## Mn3CoAl4 in P4/mmm, tetragonal
MS0 results
magnetic moment: 0.96 μB/atom

## InCrFBrCl in Pmm2, orthorhombic, spins ferromagnetic
SOGGA results
magnetic moment: 0.80 μB/atom

## MnB4 in Immm, +2.4% biaxial strain in the (100) plane
DFT-r2SCAN results
magnetic moment: 0.13 μB/atom

## SrCrF4 in I4/mcm, tetragonal, spins alternating (101) planes
PBEsol+SOC results
magnetic moment: 0.00 μB/atom

## PbCuPt2O6 in Cmmm, orthorhombic
DFT-PBEsol results
magnetic moment: 0.05 μB/atom

## H4FeO2Cl2 in C2/m
B3LYP results
magnetic moment: 0.44 μB/atom
measured: saturation moment per atom = 0.4722 μB (in a saturating field, 4 K, static-field magnetization)

## CmCl3 in P63/m, hexagonal, +1.2% shear strain between [11-20] and [1-100]
DFT-r2SCAN results
magnetic moment: 1.75 μB/atom

## Cr5Ir in P4/mmm, tetragonal
DFT-r2SCAN results
remark: doubtful
magnetic moment: 0.43 μB/atom

## Fe4CoPd3 in P4/mmm, tetragonal
vdW-DF-cx results
magnetic moment: 1.78 μB/atom

## Cs2KCrBrCl5 in I4mm
BLYP results
magnetic moment: 0.30 μB/atom

## ScMnIr4 in F-43m
rMS-RPBEl results
remark: not the ground state
magnetic moment: 0.81 μB/atom

## ZnCuSn2O6 in R3, rhombohedral
DFT-PBEsol results
magnetic moment: 0.10 μB/atom